{"formula": "AlTi2Te4", "sg": "C2/m, no. 12", "xc": "r2SCAN", "V/N [A^3/atom]": 25.5}
{"formula": "C10H8Cl3NOS", "sg": "P-1, no. 2", "xc": "r²SCAN+rVV10", "V/N [A^3/atom]": 12.0, "measured": "volume = 12.88 Å³/atom (298 K, diffraction)"}
{"formula": "ScNi5Al2", "sg": "I4/mmm", "xc": "r2SCAN", "V/N [A^3/atom]": 12.1}
{"formula": "ditellurium bromide", "sg": "Cm, no. 8", "xc": "r²SCAN+rVV10", "V/N [A^3/atom]": 33.9, "measured": "Te2Br (Pnma): volume = 31.98 Å³/atom (diffraction)"}
{"formula": "Sc4Ru3Al", "sg": "R-3m, no. 166", "xc": "r2SCAN", "V/N [A^3/atom]": 16.9}
{"formula": "LaCm3(PO4)4", "sg": "Cm, no. 8", "xc": "r2SCAN", "V/N [A^3/atom]": 13.2}
{"formula": "Fr2MnBr6", "sg": "Fm-3m, no. 225", "xc": "r²SCAN+U+rVV10", "V/N [A^3/atom]": 34.1}
{"formula": "SrMgIr2Ga2", "sg": "P-3m1", "xc": "r2SCAN", "V/N [A^3/atom]": 19.6}